Crystal & Space group & System & Functional & Result & expt. \\
\hline
lithium nitrate & R$\bar{3}$c & - & SCAN & lattice parameter a 4.662 angstrom; unit-cell edge length c 14.878 angstrom & a = 4.692, c = 15.206 Å (calcite type (NaNO3 structure), hexagonal cell, 293 K) \\
chalcopyrite AgGaS2 & I-42d & - & BEEF-vdW & sound velocity, longitudinal 4.23 km/s; shear sound velocity 2.06 km/s; Debye temperature θ$_{D}$ 241 K & Debye temperature 255 K (T -> 0 K) \\
rock-salt cobalt monoxide & Fm$\bar{3}$m & - & revTPSS & enthalpy of formation -0.7 eV atom⁻¹ & formation enthalpy -237.9 kJ/mol, or -1.233 eV/atom (cubic, 298.15 K) \\
Sr2SnS3F2 & Pnma & - & PBEsol & computed minimum direct band gap 2.00 eV & - \\
copper(II) aluminate spinel & - & - & B3LYP & cell volume per atom 10 A^3/atom & volume 9.40 Å³/atom (diffraction) \\
Rb$_{3}$Ta$_{2}$AsS$_{11}$ & Cc & after r2SCAN+rVV10 structural relaxation & HSE06 & computed band gap 2.8 eV & optical gap 2.21 eV (powder, electronic absorption spectroscopy) \\
spinel manganese thiochromite & - & - & PBE & enthalpy of formation -0.7 eV atom⁻¹ & - \\
Zr$_{2}$InC MAX phase & P6$_{3}$/mmc & - & r²SCAN, at 300 K with vibrations & cell volume per atom 19 A^3/atom & - \\
Tb$_{4}$GaSbS$_{9}$ & Aea2 & - & r²SCAN+rVV10 & lattice parameter a 13.485 angstrom; unit cell dimension b 13.820 angstrom; unit-cell edge length c 14.037 angstrom & a = 13.53, b = 13.85, c = 14.05 Å (293 K, diffraction, on the paper's own axes) \\
Fe$_{2}$P (diiron phosphide) & P$\bar{6}$2m & - & LDA & enthalpy of formation -0.5 eV atom⁻¹ & formation enthalpy -160.2 kJ/mol (298 K) \\
zircon-type holmium orthophosphate & - & - & r²SCAN+rVV10 & lattice parameter a 6.834 angstrom; unit-cell edge length c 5.986 angstrom & a = 6.877, c = 6.018 Å (xenotime, single crystal, single-crystal X-ray diffraction) \\
Tl$_{3}$TaS$_{4}$ & I$\bar{4}$3m & - & vdW-DF-cx & cell volume per atom 28 A^3/atom & volume 28.20 Å³/atom (diffraction) \\